Calculated properties

ZrSi [Fm-3m, cubic] | GGA-PBEsol | E_f -0.75 eV atom⁻¹; vs experimental value: ZrSi (phase not stated): formation enthalpy = -35.3 kcal/mol (298 K)
Pb₂CaSnTe₄ [P2/m, monoclinic] | GGA-PBEsol | volume 32.5 Å³/atom
ScGaAl₂N₄ [Pmm2, orthorhombic], biaxial ε_∥ = -1%, (001) plane | mBEEF | theoretical min. direct gap 3.183 eV
HfSnO₄ [Cmmm, orthorhombic] | r²SCAN | ε(0) 16.4
Ga₅Al₃As₈ [R3m, rhombohedral] | HSE | volume 22.9 Å³/atom
antiperovskite Sr₃PbO | LDA | lowest zone-center optical phonon frequency (negative if imaginary) 77.22 cm-1
ScTiFe₄ [F-43m, cubic] | SOGGA (remark: doubtful) | E_f -0.29 eV atom⁻¹
Rb2GaAlO4 [I-4] | PET-MAD-S 1.6 (machine-learned potential) | elastic stiffness constant C11 150.2 GPa | elastic stiffness constant C12 39.30 GPa | elastic stiffness constant C13 60.17 GPa | elastic stiffness constant C33 80.13 GPa | elastic stiffness constant C44 -0.62 GPa
CaMnCr₄Se₈ [F-43m, cubic], +1% uniaxial deformation along [111], cell otherwise fixed | GGA-PBEsol (remark: without LO-TO splitting) | highest phonon wavenumber at q = 0 (without LO–TO splitting) 284 cm-1
InAl₃AsSb₃ [Cm, monoclinic], biaxial ε_∥ = +3%, (001) plane | SevenNet-0 (machine-learned potential) | energy difference ΔE with respect to the unstrained lattice 10.69 meV atom⁻¹ | mean biaxial stress (tension positive) 1.888 GPa
VCo₂Zn [P4/mmm, tetragonal], shear strain of +1.5% between the [110] and [001] directions | HSE (remark: without LO-TO splitting) | highest phonon wavenumber at q = 0 (without LO–TO splitting) 284 cm-1
cinnabar-phase CdTe | LDA | volume 29.2 Å³/atom; vs experimental value: CdTe (F-43m): volume = 34.01 Å³/atom (diffraction)
AlBP₂ [P3m1, trigonal], uniaxial strain ε = -1% along [11-20] | PET-MAD-S 1.6 (machine-learned potential) | volume 15.8 Å³/atom
Ta₂WO₈ [Cm, monoclinic], biaxial ε_∥ = +2.25%, (001) plane | r²SCAN | volume 14.3 Å³/atom
MgScNi [Cmcm] | GGA-PBEsol | lowest zone-center optical phonon frequency (negative if imaginary) 87.84 cm-1 | dimensionless electron–phonon coupling λ_el-ph 0.357 | electronic mean free path at room temperature 5.682 nm
BaZnO₂ [Cmcm, orthorhombic], biaxial ε_∥ = +2%, (010) plane | r²SCAN+D3(BJ)-ATM | volume 15.7 Å³/atom; vs experimental value: unstrained BaZnO2 (P3121): volume = 16.84 Å³/atom (diffraction)
Ga2PAs [P3m1], -1% biaxial strain in the (0001) plane | GLLB-SC | theoretical electronic band gap 1.75 eV; vs experimental value: unstrained GaP0.5As0.5 (alloy, F-43m): band gap = 2.05 eV
RbLi₂Bi [R-3m, rhombohedral] | HSE | theoretical electronic band gap 0.67 eV
SrLiAs [P-6m2, hexagonal] | r²SCAN | theoretical min. direct gap 1.339 eV
Ta₃Ti₃Ge₂Si [P-62m, hexagonal], in the Zr₃Ti₃Ge₂Si lattice | GGA-PBEsol (remark: doubtful) | phonon-limited basal-plane resistivity at room temperature 174.2 μΩ·cm | phonon-limited resistivity along the c axis at room temperature 220.6 μΩ·cm | dimensionless electron–phonon coupling λ_el-ph 0.512 | electronic mean free path at room temperature 1.757 nm
NaAlMo₂O₈ [P-3m1, trigonal] | r²SCAN | E_f -2.40 eV atom⁻¹
CsNaCrCl₆ [P312, trigonal] | r²SCAN+rVV10 | E_f -1.64 eV atom⁻¹
Sc₄Au₃In [R-3m, rhombohedral], P = 3 GPa | r²SCAN+D3(BJ)-ATM | electronic DOS in a window of about ±0.2 eV centered on the Fermi energy 0.651 states/eV per atom
BaIrZn₃ [I4mm, tetragonal] | vdW-DF | theoretical electronic band gap 0.00 eV
ScRhAu₂ [P4/mmm, tetragonal] | r²SCAN (remark: doubtful) | mean carrier speed at the Fermi energy 4.634 10⁵ m/s
Y₃Zn₂CdIn₆ [C2/m, monoclinic], uniaxial strain ε = +2% along [010] | HSE (remark: without LO-TO splitting) | highest phonon wavenumber at q = 0 (without LO–TO splitting) 184 cm-1
Rb₂AuBr [Cmcm, orthorhombic] | PET-MAD-S 1.6 (machine-learned potential) (remark: without LO-TO splitting) | highest phonon wavenumber at q = 0 (without LO–TO splitting) 113 cm-1
InSiTe3 [P-31m] | HSE | theoretical electronic band gap 0.97 eV
LaY₃Se₄ [Pm-3m, cubic] | GGA-PBEsol | mass density 6.184 g/cm3 | nearest-neighbor distance averaged over all atoms 2.893 angstrom | a-axis lattice constant 5.786 angstrom | avg. distance from La to its 6 NNs 2.893 angstrom | avg. distance from Y to its 6 NNs 2.893 angstrom
lithium niobate-type MgTiO₃, biaxial ε_∥ = -1%, (10-10) plane | DD-r²SCANH | theoretical min. direct gap 6.035 eV; vs experimental value: unstrained MgTiO3 (geikielite, R-3): band gap = 3.7 eV
CuGaGe2O6 [R3], on the lattice of CuGaSn2O6 | SevenNet-l3i5 (machine-learned potential) (remark: without LO-TO splitting) | highest phonon wavenumber at q = 0 (without LO–TO splitting) 536 cm-1
MgMoO4 [P21/c] | AM05 | theoretical min. direct gap 4.598 eV; vs experimental value: MgMoO4 (C2/m): optical gap = 4.97 eV (the energy at which the edge's Urbach tails converge, from 100 to 500 K, by optical absorption, on a single crystal)